| crystal | space group | system | theory | remark | result | measured |
|---|---|---|---|---|---|---|
| InAuSn | I4/mmm | - | OFR2 | - | average DOS within approximately ±0.2 eV of the Fermi level 0.442 states/eV per atom | - |
| Mn3Ga | P63/mmc | external pressure of 2 GPa | GGA-PBEsol | not the ground state | average DOS within approximately ±0.2 eV of the Fermi level 1.496 states/eV per atom; spin polarization ratio near the Fermi energy 61.45 %; maximum atom-resolved spin moment 1.023 μB; E_MCA (positive: easy axis, negative: easy plane) -0.158 meV atom⁻¹; magnetocrystalline anisotropy energy density (positive for an easy axis) -2.250 MJ/m³; orbital moment of the most magnetic element 0.002 μB | Mn3Ga (D0_22, I4/mmm) at ambient pressure: magnetic anisotropy constant = 1 MJ/m³ (298 K); Mn3Ga (I4/mmm) at ambient pressure: ordered moment = 3 μB (powder, for Mn, neutron diffraction) |